Q: What does PET-MAD-S 1.6 (machine-learned potential) give for ordered Mg0.5Zn0.5KF3 [Fm-3m, #225]?
A: The volume is 12.9 Å³/atom.

Q: What does PBEsol give for InGa2BAs4 [Pmm2, #25]?
A: The volume is 21.4 Å³/atom.

Q: What does WC give for zinc-blende BP (under uniaxial strain of +2% in the [110] direction)?
A: The volume is 11.7 Å³/atom.
In experiments on unstrained BP (F-43m), the volume is 11.77 Å³/atom (diffraction).

Q: What does N12 give for PbCdSn2Se4 [Pmmm]?
A: The volume is 26.2 Å³/atom.

Q: What does rVV10 give for InSbSe3 [Cmc21, #36] (under uniaxial strain of +1.5% in the [100] direction)?
A: The volume is 28.0 Å³/atom.

Q: What does SOGGA give for TiNi5 [Cmmm, #65] (under uniaxial strain of -2% in the [001] direction)?
A: The volume is 10.8 Å³/atom.

Q: What does MACE-MPA-0 (machine-learned potential) give for TaTiSi [I4/mmm]?
A: The volume is 15.6 Å³/atom.

Task: estimate the r²SCAN+D4 result for BeCu4S4Te [R3m].
Answer: volume 17.7 Å³/atom

Q: What does r²SCAN give for In2Ga4P3Sb3 [P3m1, #156]?
A: The volume is 26.3 Å³/atom.

Task: estimate the r²SCAN+D3(BJ) result for YAlGe [Cmcm, #63].
Answer: volume 22.2 Å³/atom
In experiments on it, the volume is 20.31 Å³/atom (diffraction).

Q: What does SevenNet-0 (machine-learned potential) give for Sc6TaNbO2 [Fm-3m]?
A: The volume is 17.9 Å³/atom.

Q: What does rigid-ion Morse (force field) give for SrO [P63/mmc] (started as wurtzite)?
A: The volume is 21.0 Å³/atom.
When SrO (Fm-3m) is measured, the volume is 17.01 Å³/atom (diffraction).

Task: estimate the vdW-DF3-opt1 result for ordered Ca2Ta0.5Nb0.5N3 [C2, #5].
Answer: volume 15.1 Å³/atom

Q: What does HSE06 give for SrAg4Sb2 [R-3m, #166] (under uniaxial strain of +1% in the [11-20] direction)?
A: The volume is 23.9 Å³/atom.
In the lab, unstrained SrAg4Sb2 (R-3m) shows a volume of 23.19 Å³/atom (295 K, diffraction).

Task: estimate the r²SCAN result for HfFeIrGa [F-43m, #216].
Answer: volume 14.5 Å³/atom

Task: estimate the PBEsol result for HfPt2Ge3 [Pm, #6].
Answer: volume 18.8 Å³/atom

Q: What does r²SCAN give for GaSb4P2As3 [I-4m2, #119]?
A: The volume is 27.9 Å³/atom.

Q: What does PET-OMat-S (machine-learned potential) give for rhombohedral BaTiO3 [R3m, #160] (under uniaxial strain of +1% in the [11-20] direction)?
A: The volume is 13.6 Å³/atom.
Measurements on unstrained BaTiO3 (R3m) find a volume of 12.84 Å³/atom (diffraction).

Q: What does BEEF-vdW give for CsCaP [P4/nmm] (-1% biaxial strain in the (001) plane)?
A: The volume is 35.5 Å³/atom.

Task: estimate the HSE06 result for W3VCN [Imm2, #44].
Answer: volume 11.6 Å³/atom

Task: estimate the PBEsol result for CoNiZn2 [P4/mmm].
Answer: volume 11.5 Å³/atom

Task: estimate the MACE-MPA-0 (machine-learned potential) result for LaPdGa3 [I4mm].
Answer: volume 20.5 Å³/atom

Task: estimate the MACE-MPA-0 (machine-learned potential) result for SrLa2AlN [P4/mmm].
Answer: volume 26.4 Å³/atom

Q: What does PET-OMAD-S (machine-learned potential) give for RuAl2 [I4/mmm, #139]?
A: The volume is 13.7 Å³/atom.

Task: estimate the r²SCAN+D3(BJ)-ATM result for BeZn4S3Te2 [R3m, #160] ((10-10) plane strained biaxially by +1%).
Answer: volume 22.0 Å³/atom

Q: What does HISS give for B4N2PAs [P3m1, #156] (external pressure of 3 GPa)?
A: The volume is 8.9 Å³/atom.

Q: What does LDA give for LaBiAl2O6 [R3, #146]?
A: The volume is 10.6 Å³/atom.

Q: What does HSE06 give for GaB3N4 [P-43m]?
A: The volume is 7.1 Å³/atom.

Q: What does WC give for Ti3GaC [Pm-3m, #221]?
A: The volume is 14.1 Å³/atom.

Task: estimate the r²SCAN+rVV10+SOC result for Na2SrGeBr6 [R3].
Answer: volume 30.9 Å³/atom

Task: estimate the PBEsol result for ordered Mo0.75W0.25O3 [Cm, #8] (external pressure of 4 GPa).
Answer: volume 13.6 Å³/atom

Q: What does HSE12 give for LaSe2 [C2/m, #12]?
A: The volume is 29.6 Å³/atom.